LAK predicts that orthorhombic ordered Zr0.5Ti0.5Si (space group Cmmm) has a formation energy of -0.40 eV per atom.
optB88-vdW predicts that trigonal TaWSSe3 (space group P3m1) (biaxial ε∥ = +0.75%, (0001) plane) has a volume of 21.6 Å³ per atom.
PBE predicts that Ta2NbN3 (space group P-6m2) (-0.8% uniaxial strain along [1-100]) has a mean transverse strain of 0.175 %.
r²SCAN gives monoclinic BaTiO2S (space group Pm) (uniaxially strained by -0.8% along [010]) a hole mass (harmonic mean over directions) of 0.724 m_e.
B3LYP gives wurtzite aluminium nitride (space group P6_3mc) (biaxial ε∥ = -1%, (10-10) plane) a theoretical smallest direct gap of 6.099 eV. Experimentally, unstrained AlN (adamantine, P63mc) has a band gap of 6.2 eV (300 K).
GFN1-xTB (tight binding) gives monoclinic Al6P4AsSb (space group Cm) (remark: without LO-TO splitting) a highest zone-center phonon of 421 cm⁻¹.
PET-OMat-S (machine-learned potential) predicts that TaNbC2 (space group P4/mmm) has a volume of 11.3 Å³ per atom.
PBEsol gives tetragonal ordered Si0.5Ge0.5O2 (space group I4_1md) a hole mass (harmonic mean over directions) of 1.248 m_e.
PBE+U gives monoclinic Mg2MnMoO6 (space group P2_1/c) a largest spin moment on one atom of 4.550 μB.
PBEsol predicts that MgZnO2 (space group R3m) (+1.2% biaxial strain in the (0001) plane) has a lowest optical phonon at the zone centre (negative if imaginary) of 122.0 cm⁻¹ and a mean electronic relative permittivity of 3.907.
rev-vdW-DF2 predicts that B2 nickel monoaluminide (space group Pm-3m) has a volume of 12.0 Å³ per atom. In the lab, it shows a volume of 11.96 Å³/atom (diffraction).
PET-OMat-S (machine-learned potential) predicts that tetragonal La6AlSb (space group P4/mmm) has a bulk modulus of 41 GPa.
PBEsol predicts that In6P3As2Sb (space group P3m1) (-1% biaxial strain in the (0001) plane) has a lattice constant a of 4.237 Å, a lattice constant c of 21.17 Å, a density of 5.314 g/cm³, a mean distance to the nearest neighbour of 2.579 Å, a shortest distance from P to its first shell of neighbours of 2.530 Å and a longest distance from P to its first shell of neighbours of 2.576 Å.
LDA gives WZ aluminium arsenide a shear modulus (Hill average) of 41.56 GPa, a Young's modulus (Hill average) of 105.1 GPa, an elastic constant C11 of 135.8 GPa, an elastic constant C12 of 50.35 GPa and an elastic constant C13 of 35.87 GPa. Experimentally, AlAs (F-43m) has a shear modulus of 42.4 GPa and a Young's modulus of 116 GPa.
LDA gives rhombohedral CuBiS2 (space group R3m) a volume of 22.0 Å³ per atom. When CuBiS2 (Pnma) is measured, the volume is 21.85 Å³/atom (diffraction).
r2SCAN+D3(BJ) gives orthorhombic CdGa2Pb2 (space group Cmmm) a formation energy of 0.20 eV per atom.